Calculated properties

Crystal	Space group	Method	B_0 [GPa]	experiment
aragonite-type CO₃Sr	-	r2SCANh	66	bulk modulus = 59 GPa (strontianite (aragonite type), single crystal, 298 K, adiabatic, aggregate from single-crystal stiffnesses, Brillouin spectroscopy)
zinc blende TeZn	-	B3LYP	41	bulk modulus = 51 GPa (cubic ZnS type, mean cation polyhedral modulus, equals crystal's by symmetry)
rock-salt LiBr	Fm-3m	r2SCAN+rVV10	30	bulk modulus = 23.56 GPa (rocksalt, 298 K, isothermal, from compiled elastic constants)
zircon-type O₄TbV	-	r2SCANh	146	bulk modulus = 122 GPa (zircon, powder, 300 K, high-pressure synchrotron XRD)
wolframite-type MgO₄W	P2/c	rev-vdW-DF2	141	bulk modulus = 160 GPa (wolframite, powder, high-pressure x-ray diffraction)
Be2SiO4	R-3	PET-OMAD, Reuss's bound at 300 K, on a structure that the potential relaxed and DFT didn't	170	bulk modulus = 212.8 GPa (phenacite, single crystal, 298 K, adiabatic)
Fe₅O₁₂Tb₃	Ia-3d	PBE0	168	-
sursassite (Al₃H₃Mn₂O₁₄Si₃)	-	DFT (PBE)	125	-
BrCuSe₃	Pmna	vdW-DF2, Reuss's bound, as under hydrostatic pressure	16	-
KNbO3	Pm-3m	RPBE	163	KNbO3 (perovskite, Amm2): bulk modulus = 138 GPa
Cl₄CuRb₂	Cmce	DFT (PBE)	13	-
CaTi2O4-type Cr₂MgO₄	-	PBE+U	177	bulk modulus = 185.4 GPa (with its pressure derivative fixed at 4, by x-ray diffraction under pressure)
orthorhombic CaO₃Sn	-	optB88-vdW	150	bulk modulus = 163 GPa (high-pressure diffraction)
helvine (Be₃Mn₄O₁₂SSi₃)	-	RPBE	103	bulk modulus = 111 GPa (helvite, single crystal, single-crystal compression)
rhombohedral AlLaO₃	R-3c	optB86b-vdW	192	bulk modulus = 190 GPa
rutile SnO2	P42/mnm	optB86b-vdW	185	bulk modulus = 200 GPa (cassiterite, isothermal)